1. PtIr₂Si₄ (No. 166), at 3 GPa: HSE06 (remark: without LO-TO splitting) highest phonon wavenumber at q = 0 (without LO–TO splitting) 403 cm⁻¹
2. CaCl₄ (No. 2): PBEsol static k value 10.3
3. La2Ga3Ge (Pmm2): AM05 N(E) within ~0.2 eV of EF 0.352 states/eV per atom
4. BaCd₂ (No. 227): MS-PBEl volume per atom 30.8 Å^3/atom
5. TiTa₂Ge₆ (No. 21): HSE06 calculated VBM–CBM gap 0.00 eV
6. Si₅C (No. 156): GFN1-xTB (tight binding) (remark: without LO-TO splitting) highest phonon wavenumber at q = 0 (without LO–TO splitting) 635 cm⁻¹
7. Al₄NAs₃ (No. 38), +1.5% biaxial strain in the (001) plane, other dimensions held: PBEsol calculated VBM–CBM gap 0.00 eV
8. AgSbS (No. 31): PBEsol enthalpy of formation -0.06 eV atom⁻¹
9. B2PAs (Pmc21), +2.4% biaxial strain in the (001) plane: r2SCAN lowest q = 0 optical phonon frequency ν_opt (minus sign if imaginary) 144.9 cm⁻¹
10. KN3 (R-3m): HSE06 calculated VBM–CBM gap 5.39 eV
11. ordered Cd₀.₂Hg₀.₄Zn₀.₄S (No. 160): PET-MAD-S 1.6 (machine-learned potential) enthalpy of formation -0.63 eV atom⁻¹
12. beta-TaNO (No. 14), +1.6% biaxial strain in the (010) plane: r2SCAN+D3(BJ)-ATM+SOC strain energy 8.789 meV atom⁻¹, average in-plane stress (tensile positive) 8.173 GPa
13. BeCdGe2Bi4 (I-4): r2SCAN (remark: without LO-TO splitting) highest phonon wavenumber at q = 0 (without LO–TO splitting) 400 cm⁻¹
14. Hf4Se3S5 (P3m1): r2SCAN+rVV10 (remark: doubtful: it includes the strain energy of another functional's geometry) enthalpy of formation -1.76 eV atom⁻¹
15. ordered Mg₀.₄Zn₀.₆Se₀.₆Te₀.₄ (No. 8): TASK electron effective mass 0.22 m_e
16. Ca₄AsTe₂Cl (No. 139): r2SCAN+D3(BJ) volume per atom 29.4 Å^3/atom
17. BaPdAs (No. 187): RPA@r2SCAN enthalpy of formation -1.02 eV atom⁻¹
18. La₂MnSn (No. 160): HSE06 (remark: not the ground state; without LO-TO splitting) highest phonon wavenumber at q = 0 (without LO–TO splitting) 195 cm⁻¹
19. ZnTa₂O₆ (No. 44): MACE-MPA-0 (machine-learned potential) volume per atom 12.5 Å^3/atom; vs experiment: ZnTa2O6 (Pbcn): volume 11.32 Å³/atom (diffraction)
20. HfPb₂ (No. 129), on the lattice of HfSb2: SevenNet-l3i5 (machine-learned potential) (remark: without LO-TO splitting) highest phonon wavenumber at q = 0 (without LO–TO splitting) 131 cm⁻¹
21. LiSrCuF6 (P312): SevenNet-0 (machine-learned potential) GH 20.14 GPa, E_VRH 53.73 GPa, second-order elastic constant C11 74.85 GPa, second-order elastic constant C12 38.86 GPa, second-order elastic constant C13 43.49 GPa, second-order elastic constant C33 86.52 GPa
22. Fe₃RuSi₄ (No. 229): LDA ω_max(Γ) of the simulation cell 425.6 cm⁻¹, mixing energy relative to FeSi and RuSi in the Pm-3m structure 62.42 meV atom⁻¹
23. ordered NaSn₀.₅Ge₀.₅Cl₃ (No. 146), -1% uniaxial strain along [1-100]: HSE06 calculated min. direct gap 4.719 eV
24. ordered Cd₀.₂₅Hg₀.₂₅Zn₀.₅Te (No. 111): PBEsol volume per atom 31.0 Å^3/atom